According to r2SCAN+D3(BJ), ordered Mg$_{0.25}$Cd$_{0.5}$Hg$_{0.25}$Te in P$\bar{4}$2m, No. 111 has a volume of 34.3 Å³/atom. At the SG4 level, SnPbTe2 in P4/mmm shows a volume of 31.8 Å³/atom. According to DFT (PBEsol), ErMnNi4 in F-43m has a volume of 13.1 Å³/atom. According to DFT (PBEsol), Lu$_2$Si$_2$O$_7$ (lutetium pyrosilicate) in C2/m, No. 12 has a volume of 12.6 Å³/atom. Measurements on it find a volume of 12.51 Å³/atom (293 K, diffraction). According to HSE06 hybrid DFT, 3R-silver aluminate (at 3 GPa) has a volume of 10.9 Å³/atom. Measurements on AgAlO2 (P63/mmc) at ambient pressure find a volume of 11.09 Å³/atom (diffraction). At the r2SCAN+SOC level, Ti2TaVC4 in R-3m shows a volume of 10.1 Å³/atom. According to SOGGA, B2 AuMg has a volume of 17.1 Å³/atom. As measured, it has a volume of 17.48 Å³/atom (diffraction). According to DFT (PBEsol), scheelite zirconium germanate has a volume of 10.4 Å³/atom. In experiments on ZrGeO4 (I41/a), the volume is 10.41 Å³/atom (diffraction). According to HSE06 hybrid DFT, Cu$_3$Ir$_4$Ge$_2$ in P$\bar{3}$m1, No. 164 has a volume of 13.2 Å³/atom. At the SevenNet-l3i5 (machine-learned potential) level, Cu$_2$Co$_2$PtNi in P4/mmm, No. 123 (-1% biaxial strain in the (001) plane) shows a volume of 12.2 Å³/atom. According to revPBE0, Cd3Sn2S3Se2 in R3m (at 2 GPa) has a volume of 22.8 Å³/atom. At the MACE-MPA-0+D3(BJ) (machine-learned potential) level, Ba$_3$LaY$_3$O$_9$ in R3, No. 146 shows a volume of 17.9 Å³/atom. At the PET-MAD-S 1.6 (machine-learned potential) level, LaCoPoO$_6$ in P312, No. 149 shows a volume of 13.6 Å³/atom. According to LAK, VMnGa in I4mm, No. 107 has a volume of 13.1 Å³/atom. According to r2SCAN+SOC, AuZn5 in P-62m (at 7.5 GPa) has a volume of 13.7 Å³/atom. According to LDA+SOC, RaCd$_2$Sb$_2$ in P$\bar{3}$m1, No. 164 has a volume of 31.7 Å³/atom.